When CdKP (P63/mmc, No. 194) is calculated with LDA, the computed smallest direct gap is 0.394 eV.

We ran HSE06 on beta-beryllium oxide (ε_biax = +2.4% in the (001) plane, all other strains zero) and found that its computed smallest direct gap is 8.684 eV. In the lab, unstrained BeO (P63mc) shows a band gap of 10.6 eV.

We ran RS-DDH on Ba2GeO4 (barium orthogermanate) (I4/mmm, No. 139) and found that its computed smallest direct gap is 5.231 eV.

When SnPb3S4 (Amm2, No. 38) (ε_biax = +1.6% in the (001) plane, all other strains zero) is calculated with optB86b-vdW, the computed smallest direct gap is 0.947 eV.

We ran DD-RSH-CAM on hexagonal boron nitride and found that its computed smallest direct gap is 7.304 eV. When BN (hexagonal (h-BN), P63/mmc) is measured, the smallest direct gap is 6.4 eV (film, 300 K, photocurrent spectroscopy).

When SnZr2S2Se4 (P3m1, No. 156) (under uniaxial strain of +1.2% in the [11-20] direction) is calculated with LDA, the computed smallest direct gap is 0.805 eV.

When AlMg2NaS4 (I-42m, No. 121) (biaxially strained by +1.2% in the (100) plane) is calculated with AM05, the computed smallest direct gap is 3.379 eV.

When FeSi-type ruthenium monosilicide (under uniaxial strain of +3% in the [001] direction) is calculated with HISS, the computed smallest direct gap is 1.096 eV, the energy relative to the unstrained cell is 9.001 meV/atom and the uniaxial stress, positive in tension is 7.336 GPa. In experiments on unstrained RuSi (P213), the band gap is 0.26 eV (electrical transport).

We ran HSE06 on RhAlLi2O4 (P2/m, No. 10) and found that its computed smallest direct gap is 3.643 eV.

When ordered AuAl0.5Ga0.5S2 (I-4, No. 82) is calculated with r2SCAN, the computed smallest direct gap is 0.837 eV.

We ran DD-r2SCANH on Ta3NaAg2O9 (P-3m1, No. 164) and found that its computed smallest direct gap is 4.222 eV.

When ordered Cd0.2Zn0.8S0.2Te0.8 (I-4, No. 82) is calculated with HSE06, the computed smallest direct gap is 2.088 eV.

We ran HSE06 on CoCs2S2F (P-3m1, No. 164) (uniaxial strain ∥ [0001]: +2.25%, transverse dimensions constant) and found that its computed smallest direct gap is 2.250 eV, its energy relative to the unstrained cell is 3.558 meV/atom and its uniaxial stress, positive in tension is 2.258 GPa.

We ran r2SCAN on TiPtSi (F-43m) and found that its computed smallest direct gap is 2.065 eV.

We ran HSE06 on RbKTl2Cu4Te4 (C2/m) and found that its computed smallest direct gap is 1.216 eV.

When ZnHg2Be2S5 (I-4m2, No. 119) (uniaxial strain ∥ [110]: -3.6%, transverse dimensions constant) is calculated with DD-PBE0, the computed smallest direct gap is 2.055 eV.